Simulation summary

Task: estimate the PBEsol+D3(BJ) result for trigonal MgZnSe2 (space group P3m1, trigonal) (-1.6% (0001) biaxial strain).
Answer: strain energy per atom 3.574 meV/atom and average of the two in-plane principal stresses (tension taken as positive) -1.531 GPa

Q: What does DFT (r2SCAN) give for cotunnite-type TiO2 (space group Pnma)?
A: The lowest zone-center optical phonon frequency (negative if imaginary) is 100.1 cm-1, the one-third of the trace of the high-frequency dielectric tensor is 8.658 and the long-wavelength index of refraction (isotropic average) is 2.942.
When TiO2 (phase not stated) is measured, the refractive index is 2.7 (at 632 nm, 298 K). When TiO2 (rutile, P42/mnm) is measured, the electronic permittivity is 7.37 (weighted mean over directions).

Task: estimate the rev-vdW-DF2 result for orthorhombic Hf2SnGeO8 (space group Cmmm, orthorhombic).
Answer: average electron effective mass 0.34 m₀

Q: What does PET-OMAD-S (machine-learned potential) give for Ta2NbC3 (space group I4/mmm)?
A: The ΔH_f is -0.67 eV/atom.

Q: What does HSEsol give for cubic double perovskite Ba2CaOsO6 (at 3 gigapascals)?
A: The maximum atom-resolved spin moment is 0.919 μ_B.

Task: estimate the DFT (PBEsol) result for trigonal LuF3 (space group P-3m1, trigonal) (remark: without LO-TO splitting).
Answer: highest Γ-point phonon frequency 460 cm-1
In the lab, LuF3 (Pnma) shows a highest zone-centre phonon of 528 cm⁻¹ (295 K, polarized Raman).

Q: What does SCAN give for trigonal RbAu3PI (space group P3m1, trigonal) (applied [11-20]–[0001] shear of +1.5%)?
A: The computed smallest direct gap is 0.605 eV.

Q: What does SevenNet-l3i5 (machine-learned potential) give for monoclinic HfZrO4 (space group P21, monoclinic) (+2.4% (010) biaxial strain)?
A: The strain energy per atom is 11.39 meV/atom and the average of the two in-plane principal stresses (tension taken as positive) is 6.533 GPa.

Task: estimate the DFT (PBE) result for orthorhombic SrCd2S3 (space group Cmmm, orthorhombic) (remark: doubtful: it includes the strain energy of another functional's geometry).
Answer: ΔH_f -0.82 eV/atom

Q: What does LAK give for trigonal Sn2Ge3Pb3 (space group P3m1, trigonal)?
A: The average volume per atom is 35.5 Å^3/atom.

Q: What does PET-MAD-S 1.6 (machine-learned potential) give for hexagonal HfN (space group P63/mmc, hexagonal) (biaxially strained by -3% in the (0001) plane, cell otherwise fixed)?
A: The strain energy per atom is 40.70 meV/atom and the average of the two in-plane principal stresses (tension taken as positive) is -20.76 GPa.

Q: What does PET-OMat-S (machine-learned potential) give for orthorhombic Mn2Fe3Ni3 (space group Pmm2, orthorhombic) (remark: without LO-TO splitting)?
A: The highest Γ-point phonon frequency is 285 cm-1.

Task: estimate the DFT (PBEsol) result for TiN (at 6 gigapascals).
Answer: computed band gap E_g 0.00 eV
In the lab, TiN (rock-salt (B1), Fm-3m) at ambient pressure shows a band gap of 0 eV (a metal, no gap).

Q: What does MACE-MPA-0 (machine-learned potential) give for 2H-GaAs (+2.4% uniaxial deformation along [0001])?
A: The lowest zone-center optical phonon frequency (negative if imaginary) is 61.85 cm-1.

Q: What does DFT (PBEsol) give for orthorhombic Ga2Al3Sb5 (space group Imm2, orthorhombic) (-1.5% (100) biaxial strain)?
A: The computed smallest direct gap is 0.786 eV.

Q: What does DFT (LDA) give for monoclinic Ga3AlP3As (space group Cm, monoclinic) (+1.5% (001) biaxial strain)?
A: The average volume per atom is 20.7 Å^3/atom.

Task: estimate the mBJ result for CuAu-ordered GaAlN2.
Answer: computed band gap E_g 3.95 eV

Task: estimate the PET-OMat-S (machine-learned potential) result for monoclinic Sb4Bi3Br3 (space group C2/m, monoclinic) (remark: without LO-TO splitting).
Answer: highest Γ-point phonon frequency 155 cm-1

Q: What does MACE-MPA-0 (machine-learned potential) give for Pb2ZrSnO6 (space group I4mm)?
A: The average volume per atom is 14.7 Å^3/atom.

Q: What does DFT (LDA) give for cubic TiMo (space group Pm-3m, cubic)?
A: The mean density of states in a window of roughly ±0.2 eV centred on E_F is 1.673 states/eV per atom, the mean magnitude of the group velocity on the Fermi surface is 4.255 10⁵ m/s, the isotropically averaged Drude plasma energy is 8.686 eV and the bulk resistivity × MFP, directional mean is 3.656 10⁻¹⁶ Ω m².

Task: estimate the DFT (PBEsol) result for trigonal InGaP2 (space group P3m1, trigonal).
Answer: average volume per atom 22.7 Å^3/atom

Task: estimate the WC result for rhombohedral Sc3Ga2N5 (space group R-3m, rhombohedral).
Answer: computed band gap E_g 0.88 eV

Q: What does GLLB-SC give for Mg3CdO4 (space group Cm) (at 6 GPa)?
A: The m_h* (harmonic average over directions) is 2.550 m₀.

Q: What does DFT (PBE) give for tetragonal BaMnIrAs2 (space group I-4m2, tetragonal)?
A: The ΔH_f is -0.60 eV/atom.